Calculations on BaZrO₃ [R3̄, no. 148] with rigid-ion Morse (force field) yield an atomic volume of 16.9 Å^3/atom. Measurements on BaZrO3 (Pm-3m) find a volume of 14.73 Å³/atom (diffraction).
Calculations on LaHg₃Al [I4mm, no. 107] with HSEsol yield a calculated bandgap of 0.00 eV.
With HSEsol, we obtain for TaIr [P4/mmm, no. 123] a lowest optical-branch frequency at the BZ center (negative for an imaginary mode) of 130.2 cm⁻¹.
Calculations on In4GaAs5 [I-4] with HSE06 yield a calculated minimum direct energy gap of 0.527 eV. As measured, In0.8Ga0.2As (alloy, zinc blende, F-43m) has a band gap of 0.51 eV (film, 300 K, photoluminescence).
With r2SCAN, we obtain for BaAg₂ [P6/mmm, no. 191] (remark: without LO-TO splitting) a highest-frequency Γ mode without LO–TO splitting of 128 cm⁻¹.
With HISS+SOC, we obtain for NbAs₂ [C2/m, no. 12] (under biaxial strain of -3% in the (100) plane) an E_strain of 32.82 meV/atom and an average in-plane stress (σxx + σyy)/2 (tensile > 0) of -10.93 GPa.
Calculations on Ca₇LaZn₂ [Amm2, no. 38] with PBEsol yield an atomic volume of 33.1 Å^3/atom.
Calculations on YPd₄Ag [F4̄3m, no. 216] with HSE06 yield a formation energy of -0.66 eV/atom.
With HSE06, we obtain for VW₂ [I4/mmm, no. 139] ([001], [110] shear strain component = +4.5%) a calculated bandgap of 0.00 eV.
Calculations on wolframite-type NiMoO₄ (under biaxial strain of -3% in the (001) plane) with M05 (remark: not the ground state) yield a total magnetic moment per atom of 0.33 μB per atom.
Calculations on Rh₂GaSi₂ [C2/m, no. 12] with HSE06 yield an atomic volume of 14.5 Å^3/atom.
With PBEsol, we obtain for BaSrF2 [R-3m] (+1.5% biaxial strain in the (0001) plane) a DOS near EF (about ±0.2 eV) of 0.280 states/eV per atom, an E_strain of 2.609 meV/atom and an average in-plane stress (σxx + σyy)/2 (tensile > 0) of 1.007 GPa.
With HSE06, we obtain for TiNbAlC [P3̄m1, no. 164] (remark: doubtful: it includes the strain energy of another functional's geometry) a ΔE relative to P6̄m2 of 20.00 meV/atom.
Calculations on RuCo₈ [I4/mmm, no. 139] with LDA yield a total magnetic moment per atom of 1.34 μB per atom.
Calculations on CaSn₂S₃ [P3̄m1, no. 164] with r2SCAN yield an effective mass of electrons of 0.24 mₑ.
With SCAN, we obtain for ordered Ge₀.₂₅Si₀.₇₅ [P6̄m2, no. 187] (-3% (0001) biaxial strain, out-of-plane dimension fixed) a calculated bandgap of 0.51 eV.